{"compound": "Ca1 Cl6 Li2 Mg1", "space_group": "C2/m", "method": "r²SCAN", "cell volume per atom [Å³/atom]": 22.4}
{"compound": "Bi1 Cs3 Ga8", "space_group": "I-4m2", "method": "r²SCAN", "cell volume per atom [Å³/atom]": 29.5}
{"compound": "NaVO3", "space_group": "R3c", "method": "r²SCAN+rVV10", "cell volume per atom [Å³/atom]": 10.6, "experiment": "NaVO3 (Cc): volume 13.74 Å³/atom (diffraction)"}
{"compound": "N1 Tc1", "space_group": "F-43m", "method": "r²SCAN+rVV10", "cell volume per atom [Å³/atom]": 11.7}
{"compound": "C1 K2 N2", "space_group": "C2/m", "method": "r²SCAN+rVV10", "cell volume per atom [Å³/atom]": 17.5}
{"compound": "Cu3SbSe4", "space_group": "I-42m", "method": "r²SCAN", "cell volume per atom [Å³/atom]": 22.6, "experiment": "volume 22.59 Å³/atom (diffraction)"}
{"compound": "As1 Pd1 S1", "space_group": "Pnma", "method": "r²SCAN", "cell volume per atom [Å³/atom]": 20.8, "experiment": "As1 Pd1 S1 (P213): volume 17.56 Å³/atom (diffraction)"}
{"compound": "Mg1 O3 Si1", "space_group": "Pbca", "method": "r²SCAN", "cell volume per atom [Å³/atom]": 10.4, "experiment": "volume 10.41 Å³/atom (diffraction)"}